Simulation summary

At the DFT-PBE level, Ni5PdPt3Fe3 in No. 6 (+0.5% uniaxial deformation along [100]) shows a volume of 12.9 Å³/atom.
According to DFT-PBE, Ni2HfSi2 in No. 139 ((001)-plane biaxial strain: +1.2%) has a lattice constant a of 3.798 Å, a lattice constant c of 9.565 Å, a density of 8.475 g/cm³, a mean distance to the nearest neighbour of 2.398 Å, a shortest distance from Si to its first shell of neighbours of 2.267 Å and a longest distance from Si to its first shell of neighbours of 2.305 Å.
According to DFT-PBEsol, Ti2SrPbO6 in No. 99 (+3% uniaxial deformation along [110]) has a volume of 12.2 Å³/atom.
According to MACE-MPA-0 (machine-learned potential), NiMoP2 in P63/mmc has a volume of 13.3 Å³/atom.
At the DFT-PBE level, HfWV2N4 in No. 156 shows a density of states within about 0.4 eV of the Fermi level of 0.383 states/eV per atom.
At the DFT-r2SCAN level, thiospinel iron chromium sulfide shows a lattice constant a of 9.957 Å, a density of 3.877 g/cm³ and a mean distance to the nearest neighbour of 2.331 Å. As measured, it has a = 9.997 Å (normal spinel, x-ray powder diffraction) and a density of 3.81 g/cm³ (daubréelite, measured density, natural mineral).
At the DFT-r2SCAN level, ordered Sn0.25Si0.25Ge0.5O2 in No. 15 shows a formation energy of -2.07 eV/atom.
According to DFT-r2SCAN, ordered Hf0.25Zr0.25Ti0.5S2 in No. 12 has a density of 3.991 g/cm³, a mean distance to the nearest neighbour of 2.462 Å, a lattice constant a of 12.42 Å, a lattice constant b of 7.000 Å, a lattice constant c of 7.319 Å and a β of the conventional cell of 125.6 °.